Computed values

Nb4Mo3Ru (Pmmm); PBEsol; lowest zone-centre optic mode frequency (negative when imaginary) 101.9 cm-1
Mg3Y6Cu2Ni (Cmmm), +1% biaxial strain in the (010) plane; HSE06; theoretical E_g 0.0 eV
IrSiTe (P21/c); GAM; ΔE_f -0.2 eV/atom
KMgN3O6 (R3); PBEsol; static dielectric constant κ 8
Pd3Cu5 (No. 65), +2.4% uniaxial strain along [001]; HSE06 (remark: doubtful: it relaxed to a cell whose proportions differ from the given one's by over 8%); mean atomic volume 13 Å³ per atom
Mg2SnO4 (Cmc21), at 5 GPa; PBEsol+D3(BJ); mean atomic volume 10 Å³ per atom
ZrPtGa (No. 194); SOGGA (remark: without LO-TO splitting); highest optical phonon frequency at Γ 265 cm-1
Hf2V2C3 (I4/mmm); PBEsol; mean atomic volume 12 Å³ per atom
CaRh3InGe (No. 187); HSE06; elastic stiffness coefficient c44 73.85 GPa; isotropic Poisson ratio (VRH) 0.310; longitudinal sound speed in the polycrystalline material 4.995 km s⁻¹; transverse acoustic velocity v_T in polycrystalline form 2.620 km s⁻¹; Debye temperature from elastic wave velocities 329.5 K
Rb2LiTlI4 (No. 10); HSE06 (remark: doubtful: two programs disagree under PBEsol); lowest zone-centre optic mode frequency (negative when imaginary) -121.0 cm-1
SnSi2P3 (P1); SevenNet-0 (machine-learned potential) (remark: doubtful: it includes the strain energy of another functional's geometry); ΔE_f -0.1 eV/atom
polar orthorhombic ZrO2; PBEsol; lowest zone-centre optic mode frequency (negative when imaginary) 124.0 cm-1; directionally averaged lattice thermal conductivity κ_L at room temperature 9.089 W m-1 K-1; average lattice thermal conductivity of the isotopically pure crystal at room temperature 9.170 W m-1 K-1; vs measured: ZrO2 (phase not stated): thermal conductivity 2.1 W/(m K) (ceramic, 298 K)
Sr5CaAg4Zn2 (No. 12); PBEsol; compression modulus 33 GPa
ordered CaS0.5Se0.5 (No. 166), -1.5% uniaxial strain along [0001]; PBEsol; E_strained − E_unstrained 1.301 meV per atom; σ (uniaxial, tension positive) -1.141 GPa
BaAuO2 (No. 12); PBEsol; mean atomic volume 18 Å³ per atom
SrAg2GeS2Se2 (No. 5); HSE06; theoretical minimum direct band gap 1.383 eV; directionally averaged hole effective mass (harmonic mean) 0.381 m_0
Pd7In (No. 139); GFN1-xTB (tight binding); lowest zone-centre optic mode frequency (negative when imaginary) 74.71 cm-1
ordered Mg0.5Cd0.5S (No. 156), -3% uniaxial strain along [1-100], other dimensions held; PBEsol; theoretical minimum direct band gap 1.868 eV
Cu2NiZrO4 (No. 10); PBEsol; theoretical E_g 0.5 eV
chalcopyrite MgGeSb2; rev-vdW-DF2; theoretical E_g 0.2 eV
InGaAl2Sb4 (No. 111); MS0; directionally averaged hole effective mass (harmonic mean) 0.126 m_0
ZrScInAl (I4/mmm); r2SCAN; mean atomic volume 21 Å³ per atom
CuAl2-type Zr2Ni; HSE06; ΔE_f -0.3 eV/atom; vs measured: formation enthalpy -93.61 kJ/mol (298 K, direct synthesis calorimetry)
MnFeAl2 (No. 123), -1% biaxial strain in the (100) plane; PBEsol; length of lattice vector c 5.850 Å; mass density 5.757 g/cm3; mean nearest-neighbour (NN) spacing 2.461 Å; shortest Al–neighbor distance in the first coordination shell 2.431 Å; first-shell Al bond distance (max.) 2.877 Å; out-of-plane strain normal to (100) 0.865 %